Calculated properties

Q: What does MS2 give for NaPd4Sb2 (space group R-3m)?
A: The DOS within ~0.2 eV of E_F is 0.503 states/eV per atom.

Q: What does rev-vdW-DF2 give for Bi2 Ge1 I2 P2 (space group R-3m, No. 166)?
A: The E_form is -0.22 eV/atom.

Q: What does MACE-MPA-0 (machine-learned potential) give for AuSn2 (space group Fm-3m) (on the lattice of AuIn2)?
A: The bulk modulus is 92 GPa.

Q: What does MACE-MPA-0 (machine-learned potential) give for Ga1 In4 N5 (space group R-3m, No. 166)?
A: The lowest zone-centre optic mode frequency (negative when imaginary) is 45.01 1/cm.

Task: estimate the DFT-PBE result for a sheet of Hf1 S1 Se1.
Answer: lowest zone-centre optic mode frequency (negative when imaginary) 99.25 1/cm

Task: estimate the DFT-PBE result for Ba3 Cd1 O1 P2 (space group P4/mmm, No. 123).
Answer: mass per unit volume 4.330 g/cm^3, nearest-neighbor distance averaged over all atoms 2.587 Å, unit-cell parameter a 4.608 Å, unit-cell edge length c 10.88 Å and mean distance d_avg of the 2 nearest atoms from the Cd site 2.402 Å

Task: estimate the PET-OMat-S (machine-learned potential) result for rhombohedral As.
Answer: c44 43.09 GPa and max. Γ phonon freq. (computed cell) 246.8 1/cm
In the lab, it shows a C44 of 22.5 GPa (single crystal, ultrasonic pulse echo).

Q: What does HSE06@PBE give for GaAlN2 (space group P3m1) (+1.5% uniaxial strain along [1-100], other dimensions held)?
A: The calculated minimum direct band gap is 4.064 eV.

Q: What does DFT-PBEsol give for C1 N1 Ti2 (space group R-3m, No. 166) (under an applied pressure of 5 GPa)?
A: The DOS within ~0.2 eV of E_F is 0.316 states/eV per atom and the average Fermi velocity is 6.237 10⁵ m/s.

Task: estimate the DFT-r2SCAN result for Ir1 Ni1 (space group P4/mmm, No. 123).
Answer: calculated electronic band gap 0.00 eV

Task: estimate the DFT-PBEsol result for Mg1 O4 Zn3 (space group Amm2, No. 38) (-2.4% [010] uniaxial strain).
Answer: strain-induced change in total energy 2.593 meV atom⁻¹ and uniaxial stress (tension positive) -2.841 GPa

Task: estimate the MACE-MPA-0+D3(BJ) (machine-learned potential) result for Br1 Cl1 N2 Ti2 (space group Pmm2, No. 25) (+1.5% (001) biaxial strain, out-of-plane dimension fixed) (remark: without LO-TO splitting).
Answer: top zone-centre optical mode 549 1/cm

Q: What does DFT-PBE give for Mo2 W1 (space group Fmmm, No. 69) (-2% [010] uniaxial strain)?
A: The DOS within ~0.2 eV of E_F is 0.589 states/eV per atom, the strain-induced change in total energy is 6.375 meV atom⁻¹ and the uniaxial stress (tension positive) is -6.441 GPa.

Q: What does r²SCAN+D3(BJ) give for Bi1 Cl1 Te1 (space group P63mc, No. 186) (+0.75% [0001] uniaxial strain)?
A: The unit-cell parameter a is 4.257 Å, the unit-cell edge length c is 12.73 Å, the mass per unit volume is 6.184 g/cm^3, the nearest-neighbor distance averaged over all atoms is 2.987 Å, the shortest Bi–neighbor distance in the first coordination shell is 2.974 Å and the longest Bi bond length in the first coordination shell is 3.013 Å.
In experiments on unstrained Bi1 Cl1 Te1 (P63mc), a = 4.241 Å.

Q: What does TPSS give for C4 Mo1 Ti2 Zr1 (space group C2/m, No. 12)?
A: The DOS within ~0.2 eV of E_F is 0.339 states/eV per atom.

Task: estimate the GFN1-xTB (tight binding) result for Ge1 O8 Ti3 (space group P312, No. 149) (-3% [0001] uniaxial strain).
Answer: volume per atom 20.5 Å³ per atom